Computed values

At the Boltzmann equation in r2SCAN+rVV10, with Si's mass set to 112.4 level, chalcopyrite CdSiAs2 [I-42d] (temperature: 300, mass of: Si, mass: 112.4) shows a mean lattice thermal conductivity at 300 K by the Boltzmann equation in r2SCAN, with one element's mass changed of 8.07 W/(m K), a lattice thermal conductivity in its best direction at 300 K by the Boltzmann equation in r2SCAN, with one element's mass changed of 8.25 W/(m K), a lattice thermal conductivity in its worst direction at 300 K by the Boltzmann equation in r2SCAN, with one element's mass changed of 7.71 W/(m K), a ratio of the best direction's lattice thermal conductivity to the worst's at 300 K by the Boltzmann equation in r2SCAN, with one element's mass changed of 1.07, a mean lattice thermal conductivity with one isotope of each element at 300 K by the Boltzmann equation in r2SCAN, with one element's mass changed of 8.15 W/(m K) and a mean width of the phonons, as a share of their frequency, at 300 K by the Boltzmann equation in r2SCAN, with one element's mass changed of 1.20 %.
At the r2SCAN+rVV10 level, SrCaZn [P4/nmm] shows a formation energy of -0.1 eV per atom.
According to r²SCAN, Al₂GaFe₅ [I4/mmm] (NM calculation) has a volume of 11 Å³ per atom.
At the r²SCAN level, InCa₂SbN₄ (010) [Pmn2₁] shows a surface energy of 0.9 J/m².
According to AMSET (on HSE06's bands), HfPbS₃ [Pnma] (wavelength: 355, thickness: 2000, diameter: 80, bias: 5, gap: HSE06, bands: hse06) has a mobility of electrons in the photodiode of 22.5 cm²/(V s) and a mobility of holes in the photodiode of 20.1 cm²/(V s).
According to r²SCAN, Tl₄Na₈K [I4/mmm] has a net magnetic moment of 0.0 μB per atom.
According to r²SCAN, CuRh₂ [P-3m1] has a net magnetic moment of 0.0 μB per atom.
At the r2SCAN, harmonic level, AlMn₃V₂ [P-3m1] shows a lowest optical phonon at Γ (negative if imaginary) by r2SCAN of 183 cm⁻¹, a highest phonon at Γ without the LO shift by r2SCAN of 357 cm⁻¹, a lowest phonon among the waves that double the cell (negative if imaginary) by r2SCAN of 103 cm⁻¹, a most imaginary phonon (negative, or 0 if there is none) by r2SCAN of 0 cm⁻¹, a top of the phonon spectrum by r2SCAN of 365 cm⁻¹ and a mean phonon frequency by r2SCAN of 225 cm⁻¹.
According to PBEsol with the coupling to phonons, with spin-orbit coupling, NiAs-type ScTe has a Sommerfeld coefficient γ, with spin-orbit coupling of 5.18 mJ/(mol K²).
According to r2SCAN+rVV10, Na₂KSb (111) [Fm-3m] (remark: may be polar) has a surface energy of 0.6 J/m².
At the HSE level, Ti₅ScZn₃Li₃O₁₆ [P2₁] shows a theoretical band gap of 4.8 eV.
According to HSE, CdMg₂Se₃ [Cc] has a theoretical least direct gap of 2.83 eV, a density of 4.05 g/cm³ and an energy above competing phases of 5 meV/atom.
At the r2SCAN+rVV10 level, Ho₂O₂CN₂ [P-3m1] shows a density of 7.05 g/cm³ and an energy above competing phases of -67 meV/atom.
At the HSE level, berlinite AlPO₄ [P3₁21] shows a volume of 13 Å³ per atom. In the lab, it shows a volume of 12.86 Å³/atom (diffraction).
According to r²SCAN, Eu₂SbI [R-3m] has a volume of 37 Å³ per atom.
According to r2SCAN+rVV10, Cu₂NdLa₃Ba₂O₁₀ [Amm2] has a shear modulus of 61 GPa and a Young's modulus of 158 GPa.
At the r²SCAN level, Zr₂Y₂N₃ (001) [C2/m] shows a work function of 3.6 eV.
At the r2SCAN+DMFT at 600 K with a fixed double counting, paramagnetic, with an assumed rate for phonons level, CoFe₃ [P4/mmm] shows a resistivity at 600 K by DMFT of 69 μΩ cm and a paramagnet's Seebeck coefficient at 600 K by DMFT of -1 μV/K.
At the r²SCAN level, Hf3Pd4Ge4 [Immm] shows a net magnetic moment of 0.0 μB per atom.
According to r2SCAN+rVV10, Hf2Se3 [Cc] has a shear modulus of 48 GPa and a Young's modulus of 120 GPa.
According to r2SCAN+rVV10, double perovskite Ba2NiMoO6 [Fm-3m] has a volume of 13 Å³ per atom. Experimentally, it has a volume of 13.03 Å³/atom (diffraction).
According to r²SCAN, Mg₂CaSb₂ [P-3m1] has a density of 3.88 g/cm³, an energy above competing phases of -98 meV/atom and a cohesive energy of 3.01 eV/atom. In experiments on it, the density is 3.95 g/cm³ (Al2CaSi2 type, direct density measurement).
At the r²SCAN level, Zr₃Sb [I-4] shows a shear modulus of 52 GPa and a Young's modulus of 135 GPa.
According to r²SCAN, Mo₂Pr₃N₆ [I4/mmm] has a formation energy of -1.2 eV per atom.
According to r²SCAN, Ag₈Cu [I4/mmm] has a bulk modulus of 108 GPa.
At the HSE level, perovskite GaDyO₃ (remark: 4f levels left out) shows a theoretical least direct gap of 5.74 eV and a theoretical band gap with spin-orbit coupling of 5.72 eV.
At the r2SCAN+rVV10 level, RhBa [Cmcm] shows a formation energy of -0.2 eV per atom.
According to GGA-PBEsol, γ-WBi₂O₆ has an electronic permittivity of 6.41, a lowest optical vibration at Γ of 34 cm⁻¹, a highest vibration at Γ, with the longitudinal shift of 963 cm⁻¹ and a mean frequency of the polar vibrations of 88 cm⁻¹.
At the r²SCAN level, RhLiGeO₄ [Imma] shows a lattice thermal conductivity in its best direction at 300 K by the Boltzmann equation in r2SCAN of 29.63 W/(m K).
According to Boltzmann equation in r2SCAN+U, pyroxene NiCaGe₂O₆ (remark: without scattering by spins) has a ratio of the best direction's lattice thermal conductivity to the worst's at 300 K by the Boltzmann equation in r2SCAN+U of 1.60, a lattice thermal conductivity in its worst direction at 300 K by the Boltzmann equation in r2SCAN+U of 4.61 W/(m K) and a mean lattice thermal conductivity in r2SCAN+U at 300 K of 5.77 W/(m K).
At the vdW-DF-cx level, IrY₃O [Cmcm] shows a formation energy of -1.6 eV per atom.
According to HSE, wurtz-stannite GaCd₂AgS₄ has a lattice thermal conductivity along a at 300 K by the Boltzmann equation in HSE06 of 2.74 W/(m K), a lattice thermal conductivity along b at 300 K by the Boltzmann equation in HSE06 of 2.51 W/(m K), a lattice thermal conductivity along c at 300 K by the Boltzmann equation in HSE06 of 2.69 W/(m K), a free path beyond which half of the heat is carried at 300 K by the Boltzmann equation in HSE06 of 112.0 nm, a mean lattice thermal conductivity with one isotope of each element at 300 K by the Boltzmann equation in HSE06 of 2.67 W/(m K) and a share of the heat-carrying phonons' scattering that is by four-phonon collisions in HSE06 at 300 K of 22.8 %.